At the HSE06 level, CdPbS$_2$ [P4/mmm] shows a density of states within about 0.4 eV of the Fermi level of 0.076 states/eV per atom.
According to HSE12s, SrTaF$_7$ [P2$_1$/m] has a theoretical smallest direct gap of 8.584 eV.
At the HSE06 level, the (001) surface of Ta9Nb2 [C2/m] (10.9 Å film) shows a work function of 3.7 eV.
According to AM05, Zn substituting for Ru in RuN2 [Pnnm] (1 in 8) has a density of states within about 0.4 eV of the Fermi level of 0.416 states/eV per atom.
According to HISS, a sheet of stannous selenide (SnSe) [P2$_1$/m] (4 layers) (remark: doubtful: the cells may differ in a second way, such as a distortion that only some of them made, so their differences needn't come from the stated change) has a theoretical smallest direct gap of 1.405 eV and a hole mass (harmonic mean over directions) of 0.155 m_e. As measured, bulk SnSe (orthorhombic layered, Pnma) has a smallest direct gap of 1.06 eV (single crystal, 300 K, spectroscopic ellipsometry).
According to HSE12, the (10-10) surface of Cd2ZnS3 [P63mc] (6.9 Å film) has a theoretical smallest direct gap of 3.065 eV.
According to PBEsol, the CdHgZn$_3$Se$_5$(100) surface [Imm2] (8.2 Å film) has an ionization energy of 5.4 eV.
According to PBEsol, BaNi$_2$Si [R-3m] has a bulk modulus of 78 GPa.